[DFT (PBEsol)] Ga6P2As3Sb (P-4m2), on the lattice of In6P2As3Sb (remark: without LO-TO splitting): ω_max(Γ) = 275 cm^-1
[DFT (PBEsol)] ordered In0.5Al0.5Se (C2/c, no. 15): cell volume per atom = 25 Å^3/atom
[hybrid DFT (HSE06)] InAl3N3P (Pm, no. 6): calculated E_gap = 0.7 eV
[HISS] SrCu4P2 (R-3m, no. 166): calculated E_gap = 0.0 eV
[SevenNet-l3i5+D3(BJ) (machine-learned potential)] Al2Sn4O11 (P-1, no. 2): lowest optical-branch frequency at the BZ center (negative for an imaginary mode) = 69.85 cm^-1
[hybrid DFT (HSE06)] Sc6Al2CO (Fm-3m, no. 225): cell volume per atom = 17 Å^3/atom
[PET-OMat-S+D3(BJ) (machine-learned potential)] layered LiNbO2, -3% strain applied along the [11-20] axis: cell volume per atom = 9 Å^3/atom; vs experiment: unstrained LiNbO2 (P63/mmc): volume 9.66 Å³/atom (diffraction)
[hybrid DFT (HSE06)] ordered Ca0.5Sr1.5Zn (P4mm, no. 99), constrained to the BaSr3Zn2 lattice: density of states within about 0.2 eV of the Fermi energy = 0.892 states/eV per atom
[DFT (r2SCAN)] IrCuAl4 (R-3m, no. 166): cell volume per atom = 16 Å^3/atom
[rev-vdW-DF2] InAl4Sb5 (Imm2): calculated E_gap = 0.9 eV
[HSEsol] GaBP2 (P-4m2, no. 115), +1.6% strain applied along the [100] axis: calculated direct band gap = 1.265 eV
[DFT (r2SCAN)] TiCo3Zn2 (P4/mmm, no. 123): C33 = 279.4 GPa, C44 = 112.6 GPa, Poisson's ratio νH in the Hill approximation = 0.287, longitudinal acoustic velocity (polycrystalline average) = 6.149 km/s, aggregate shear-wave velocity VS = 3.363 km/s, ΘD (elastic) = 490.4 K
[WC] LiCu2Si (Fm-3m, no. 225), at a pressure of 20 GPa: density of states within about 0.2 eV of the Fermi energy = 0.199 states/eV per atom, average vF = 11.28 10⁵ m/s
[r2SCAN+D3(BJ)-ATM] Sc3VO4Br4 (Fmm2, no. 42), at a pressure of 1.5 GPa: total magnetic moment per atom = 0.2 μB/atom
[DFT (r2SCAN)] Cd2SnGeP4 (I-4), +3.6% biaxial strain in the (100) plane, other dimensions held: calculated direct band gap = 0.602 eV
[DFT (r2SCAN)] ordered TaCuSiAs0.5P0.5 (P4mm, no. 99), constrained to the Zr2Cu2Si2AsP lattice: density of states within about 0.2 eV of the Fermi energy = 0.386 states/eV per atom